Simulation summary

Li1 O4 Ti1 W1 in P4₁22 / r2SCAN+U / bulk elastic modulus 96 GPa
dititanium trioxide in Pbca / r2SCAN+U / bulk elastic modulus 191 GPa; vs measured: Ti2O3 (R-3c): bulk modulus 206 GPa (powder, synchrotron X-ray diffraction in a diamond anvil cell)
Ti4N5 in I4/m / DFT-r2SCAN / bulk elastic modulus 237 GPa
Pb1 Se4 Sn3 in P2₁/m / r2SCAN+rVV10 / bulk elastic modulus 31 GPa
Hf1 Ho2 N2 O2 in Pbam / DFT-r2SCAN / bulk elastic modulus 189 GPa
Ca2 La1 Te8 Y5 in R-3m / r2SCAN+rVV10 / bulk elastic modulus 58 GPa
K2PdH6 in Fm-3m / r2SCAN+rVV10 / bulk elastic modulus 19 GPa
MgPd5Te2 in I4/mmm / DFT-PBEsol / bulk elastic modulus 48 GPa
In1 Na2 S4 Sc1 in R-3m / DFT-r2SCAN / bulk elastic modulus 55 GPa
InSbTe in P-3m1 / r2SCAN+rVV10 / bulk elastic modulus 48 GPa
Cu1 O2 Rb3 in P4₁2₁2 / r2SCAN+U / bulk elastic modulus 25 GPa
Bi1 In2 La2 Sb3 in Pm / r2SCAN+rVV10 / bulk elastic modulus 57 GPa
O8 Pd3 Sn1 in C2/m / DFT-r2SCAN / bulk elastic modulus 47 GPa
Fr2 O9 Si4 in P-1 / DFT-r2SCAN / bulk elastic modulus 26 GPa
Ge4S5 in Cmcm / r2SCAN+D4 / bulk elastic modulus 23 GPa
N3 Ti1 in P4/nmm / DFT-r2SCAN / bulk elastic modulus 48 GPa